First-principles data

Within PET-MAD-S 1.6 (machine-learned potential), Ba2AuN (R-3m) is found to have a volume per atom of 28.1 Å3/atom.
Within HSE, K2InBiIBr5 (P1) is found to have a highest zone-center phonon frequency of the computed cell of 145.5 1/cm and a ΔH_mix relative to K2InBiBr6 (R3) and K2InBiI6 (R3) of 0.933 meV/atom.
K2CdSnS4 (I-42m) was studied in HSE, where its computed bandgap equals 3.22 eV. Experiment gives K2CdSnS4 (monoclinic) a band gap of 2.2 eV.
Within r²SCAN, La3As2Bi (P-3m1) (on the lattice of Y3As2Bi) is found to have a lowest zone-center optical phonon frequency (negative if imaginary) of 91.08 1/cm.
2H-tin disulfide (+0.75% shear deformation between [0001] and [11-20]) was studied in HSE06+D3, where its computed min. direct gap equals 2.825 eV, its strain-induced change in total energy equals 0.025 meV/atom and its shear stress σs equals 0.044 GPa. In the lab, unstrained SnS2 (CdI2 type (C6), P-3m1) shows a smallest direct gap of 2.88 eV (direct transition, optical absorption).
Within GGA-PBEsol, CsZnGaF6 (P312) (lattice parameters set to CsZnAlF6 values) is found to have a static dielectric constant ε0 of 5.6.
Ga2B2P3Sb (R3m) (lattice parameters set to Al2B2P3Sb values) was studied in HSE, where its computed min. direct gap equals 1.292 eV.
Within PET-OMAD-S (machine-learned potential), ReB2 (R-3m) (-1.6% biaxial strain in the (10-10) plane) is found to have a volume per atom of 8.7 Å3/atom. In experiments on unstrained ReB2 (P63/mmc), the volume is 9.08 Å³/atom (diffraction).